Calculated properties

crystal & space group & system & measured & functional & remark & incompressibility [GPa] \\
\hline
zinc-blende GaSb & F-43m & - & bulk modulus 57 GPa & GGA-PBEsol & - & 50 \\
matlockite-type BaFCl & P4/nmm & - & bulk modulus 62 GPa & PET-OMAD-S (machine-learned potential) & - & 45 \\
CoAgAl$_3$ intermetallic & P3m1 & - & - & r²SCAN & - & 126 \\
Zr3CN & R3m & - & - & PET-OMat-S (machine-learned potential) & doubtful: the cell is unstable against strain in DFT & 162 \\
Zr3TiC4 & Pm-3m & - & - & GGA-PBEsol & - & 238 \\
L12 Pt3In & Pm-3m & - & - & WC & - & 218 \\
Na4Br3Cl & Pm-3m & - & - & GGA-PBEsol & - & 23 \\
GaBAsSb & R3m & +0.8% biaxial strain in the (0001) plane & - & GGA-PBEsol & - & 78 \\